1. Fe3Ge (No. 221), +2% uniaxial strain along [001], other dimensions held: r2SCAN net magnetic moment μ 1.98 μB per atom; vs expt.: unstrained Fe3Ge (Pm-3m): net moment = 1.65 μB/atom (by magnetisation measurements)
2. FeGe2F6 (No. 2), -1% biaxial strain in the (001) plane: HSE06 net magnetic moment μ 0.44 μB per atom
3. Ti2MnIr2CoAl2 (P-4m2): LDA (VWN) net magnetic moment μ 0.00 μB per atom
4. La2Ni3MnSn4 (No. 115): LDA (remark: not the ground state) net magnetic moment μ 0.32 μB per atom
5. FePt2Zn (P4/mmm), +1.2% biaxial strain in the (001) plane: PBEsol+SOC net magnetic moment μ 0.86 μB per atom
6. Co4MnVS8 (R3m): r2SCAN net magnetic moment μ 0.42 μB per atom
7. NbFeIrNi (No. 47), spins up-up-down: r2SCAN net magnetic moment μ 0.18 μB per atom
8. MgVF6 (No. 12), -1% biaxial strain in the (100) plane: r2SCAN net magnetic moment μ 0.12 μB per atom
9. Heusler TiCo2Al, +3% uniaxial strain along [001]: LDA+SOC net magnetic moment μ 0.00 μB per atom; vs expt.: unstrained TiCo2Al (L2_1, Fm-3m): saturation moment per atom = 0.177 μB
10. Fe2Pd3Ni3 (Pmmm), -3% biaxial strain in the (001) plane, other dimensions held: PBEsol net magnetic moment μ 1.13 μB per atom
11. MnPd5 (No. 65): r2SCAN net magnetic moment μ 0.90 μB per atom
12. VMoS2Se2 (No. 160), -1.6% biaxial strain in the (0001) plane: r²SCAN+D3(BJ) net magnetic moment μ 0.15 μB per atom
13. C6H16CoN10O8 (No. 2), +1.2% biaxial strain in the (001) plane: r²SCAN0 net magnetic moment μ 0.07 μB per atom
14. WCo5Pd2 (Fmmm): r²SCAN-L net magnetic moment μ 0.71 μB per atom
15. Cr4SiC2P (P-6m2), on the lattice of Nb4SiC2P: v2-sregTM net magnetic moment μ 1.24 μB per atom
16. Sc2CrCo9 (No. 123): mBEEF (remark: doubtful) net magnetic moment μ 0.71 μB per atom
17. Cu2FeAlO4 (No. 149): r2SCAN (remark: doubtful) net magnetic moment μ 0.62 μB per atom
18. CrPt4AuP (P4/mmm): AM05 net magnetic moment μ 0.54 μB per atom
19. Sn2Cr3Se8 (No. 12): PBEsol net magnetic moment μ 0.61 μB per atom
20. Pu5Si3 (No. 140): PBEsol net magnetic moment μ 3.44 μB per atom
21. VSn2 (No. 181): BEEF-vdW net magnetic moment μ 0.29 μB per atom
22. Re13Fe3 (Amm2): PBEsol (remark: doubtful) net magnetic moment μ 0.18 μB per atom
23. MnFe2Ga (No. 123): HISS net magnetic moment μ 2.39 μB per atom
24. PtNi2 (No. 164), on the lattice of CoNi2: PBEsol net magnetic moment μ 0.48 μB per atom